hybrid DFT (HSE06) gives trigonal Zr3S4Se2 [P-3m1] a calculated minimum direct band gap of 1.754 eV. DFT-LDA predicts that TaWCrC [P-3m1] (P-3m1 order with 0% unlike pairs) has a V/N of 13 Å3/atom. PET-OMAD-S (machine-learned potential) gives ZrSiC2 [P63mc] a lowest q = 0 optical phonon frequency ν_opt (minus sign if imaginary) of 59.89 cm-1. Experimentally, AlSb (F-43m) has a smallest direct gap of 2.22 eV (300 K). DFT (PBEsol) predicts that wurtzite AlSb [P63mc] has a calculated minimum direct band gap of 0.966 eV. r2SCAN+rVV10 predicts that a two-dimensional structure of VSnS2Se2 has a calculated VBM–CBM gap of 0.0 eV. PET-MAD-S 1.6 (machine-learned potential) predicts that tetragonal LiZnPSe4 [I-4] (cell parameters taken from LiZnPS4) (remark: without LO-TO splitting) has a highest phonon wavenumber at q = 0 (without LO–TO splitting) of 456 cm-1. DFT (PBEsol) predicts that GeSi4C5 [I-4] has a compression modulus of 214 GPa. PET-OMAD-S (machine-learned potential) predicts that orthorhombic TiWO5 (titanium tungsten oxide) [Pmn2_1] (under biaxial strain of -1.2% in the (001) plane) has a V/N of 13 Å3/atom. rev-vdW-DF2 gives rhombohedral CdSnN2 (cadmium tin nitride) [R3m] a density of electronic states g(E) within roughly 0.2 eV on either side of the Fermi level of 0.173 states/eV per atom and a mean Fermi velocity ⟨v_F⟩ of 1.915 10⁵ m/s. PBE+D3 gives tetragonal ordered Ga0.8Al0.2P0.2As0.8 [I-4m2] a V/N of 23 Å3/atom. DFT (PBEsol) gives γ′-Fe3PdN (under biaxial strain of +3% in the (001) plane, other dimensions fixed) an avg. NN distance r_NN of 2.088 Å, a shortest Fe–neighbor distance in the first coordination shell of 1.900 Å and a longest Fe bond length in the first coordination shell of 1.957 Å. optB88-vdW gives ZrMoS4 [P2/m] (at 2 GPa) a density of electronic states g(E) within roughly 0.2 eV on either side of the Fermi level of 0.638 states/eV per atom. DFT (PBE) predicts that hexagonal LaIr3Si2 (lanthanum iridium silicide) [P6/mmm] has a V/N of 17 Å3/atom. PBE0@PBE gives monoclinic ordered Sn0.75Ge0.25S2 [P2/m] a calculated minimum direct band gap of 2.476 eV. MACE-MPA-0 (machine-learned potential) predicts that TaNb2C3 [Immm] has a compression modulus of 351 GPa. In the lab, unstrained Ca3WO6 (P21/c) shows a band gap of 3.6 eV (powder, diffuse reflectance). HSE06@PBE predicts that double perovskite Ca3WO6 (under biaxial strain of +1.6% in the (001) plane, other dimensions fixed) has a calculated VBM–CBM gap of 4.9 eV.